[r2SCAN0] MgGa2SiN4 in I-42m, -3% biaxial strain in the (001) plane: calculated VBM–CBM gap = 5.54 eV
[HSE06] AlSb in #136: calculated VBM–CBM gap = 1.34 eV [measured: AlSb (phase not stated): band gap = 1.6 eV (indirect, approximate absorption edge, optical absorption)]
[r2SCAN+SOC] AgAuCuTaTe₄ in #16: calculated VBM–CBM gap = 1.08 eV
[MS2] AsInS in #11: calculated VBM–CBM gap = 0.00 eV
[QSGW] Bi₂CaO₆ in #162: calculated VBM–CBM gap = 3.62 eV
[LDA] Ge5Si2C in Cmm2: calculated VBM–CBM gap = 0.00 eV
[HISS] CrIr₃Mn₃V in #187, ε_[112̄0] = +1%, uniaxial: calculated VBM–CBM gap = 0.00 eV
[HSE06] AlB₂GaN₄ in #6: calculated VBM–CBM gap = 5.26 eV
[r2SCAN] alpha-N₄Si₃, +3% (112̄0) biaxial strain: calculated VBM–CBM gap = 5.17 eV [measured: unstrained N4Si3 (P31c): optical gap = 5.6 eV (powder, diffuse reflectance edge)]
[rev-vdW-DF2] SnTe in #36: calculated VBM–CBM gap = 0.22 eV [measured: SnTe (phase not stated): band gap = 0.3 eV (4.2 K, direct, band order inverted at L)]
[r2SCAN] Ga₃LaRh in #107, same cell size and shape as LaRhSi₃: calculated VBM–CBM gap = 0.00 eV
[HSE06] C₂Hf₂V in #166: calculated VBM–CBM gap = 0.00 eV
[HSE06] AuCMnSc₂ in #123, 6 GPa (remark: not the ground state): calculated VBM–CBM gap = 0.00 eV
[r2SCAN+D3(BJ)] rhombohedral Bi₂Se₃ in #166, ε_[0001] = -3%, uniaxial: calculated VBM–CBM gap = 0.45 eV [measured: unstrained Bi2Se3 (tetradymite, R-3m): band gap = 0.27 eV (298 K)]
[r2SCAN] Cl₂CsCu in #129: calculated VBM–CBM gap = 1.94 eV
[HSE06] RbKAgRhH6 in P3m1: calculated VBM–CBM gap = 3.29 eV
[evGW@r2SCAN] ordered Al₁.₅In₀.₅S₃ in #146, same cell size and shape as Sc₃InS₆: calculated VBM–CBM gap = 2.24 eV
[evGW0@r2SCAN] ClI₃InNaRb₂ in #6: calculated VBM–CBM gap = 4.75 eV
[PBEsol] Al₃Co₂Sr in #191: calculated VBM–CBM gap = 0.00 eV
[HSE06+D3] AgHS in #39, +1.5% (100) biaxial strain: calculated VBM–CBM gap = 2.99 eV
[DD-r2SCANH] Al₂AsIn₂P₃ in #160, +1.5% (0001) biaxial strain: calculated VBM–CBM gap = 1.81 eV
[HSE06] scheelite LaNbO₄, +1.6% (001) biaxial strain, out-of-plane dimension fixed: calculated VBM–CBM gap = 5.85 eV [measured: LaNbO4 (C2/c): optical gap = 4.35 eV (from a fit that allows for excitons, at an unstated temperature, by diffuse reflectance, on a powder)]
[M06-2X] Ag₂MgSSe₃Sn in #8: calculated VBM–CBM gap = 3.69 eV
[HSE06] LiSn₃Ti₆Zn₂ in #12: calculated VBM–CBM gap = 0.00 eV
[MS2] Hf₂SSe₅Sn in #156: calculated VBM–CBM gap = 0.66 eV
[rVV10] BiGeTe₃ in #148 (remark: doubtful: the gap is so narrow that the bands may be crossed or inverted): calculated VBM–CBM gap = 0.04 eV
[GW (G0W0 from PBE)] CsCl-type CoSi in #221, -2.25% (001) biaxial strain: calculated VBM–CBM gap = 0.00 eV
[HSE06] Cl₆Cs₂Ti in #225: calculated VBM–CBM gap = 3.61 eV [measured: Cl6Cs2Ti (Fm-3m): optical gap = 2.54 eV (film, optical absorption onset)]
[WC] perovskite KMgF3 in Pm-3m: calculated VBM–CBM gap = 7.17 eV
[SCAN+rVV10] Sb2Se3 in C2/m (remark: doubtful: the gap is so narrow that the bands may be crossed or inverted): calculated VBM–CBM gap = 0.05 eV [measured: Sb2Se3 (orthorhombic, Pnma): band gap = 1.2 eV (0 K, approximate)]
[r2SCAN+SOC] NbPtS₂Se₂ in #164: calculated VBM–CBM gap = 0.00 eV
[HSE06] GaO₄V in #82: calculated VBM–CBM gap = 5.30 eV